We ran HSE on Be4Zn2Se5Te [P3m1] (+0.5% biaxial strain in the (0001) plane) and found that its calculated band gap is 2.88 eV. When MgSiO3 post-perovskite is calculated with HSE, the mean electron effective mass is 0.39 electron masses. We ran HSE on Zn2TlRbP2 [P-3m1] and found that its volume is 25.3 Å³ per atom. When InPtTi6 [Pm-3] (P = 1.5 GPa) is calculated with MACE-MPA-0 (machine-learned potential), the volume is 16.5 Å³ per atom. In the lab, unstrained USb2 (P4/nmm) shows a volume of 26.59 Å³/atom (diffraction). When USb2 [P4/nmm] (uniaxial [110] strain of +1.5%) is calculated with PET-OMat-S (machine-learned potential), the volume is 27.3 Å³ per atom. We ran r²SCAN on Al3Cu3Ni [R3m] and found that its density is 6.069 g/cm³, its mean distance to the nearest neighbour is 2.508 Å, its lattice constant a is 2.706 Å, its lattice constant c is 42.76 Å and its mean distance from the Ni site to its 12 nearest neighbours is 2.580 Å. We ran GGA-PBEsol on Rh2CoPtAl4 [R-3m] and found that its net magnetic moment is 0.12 μB per atom. When Au2VNb3 [Pm] is calculated with r2SCAN+rVV10, the volume is 16.7 Å³ per atom.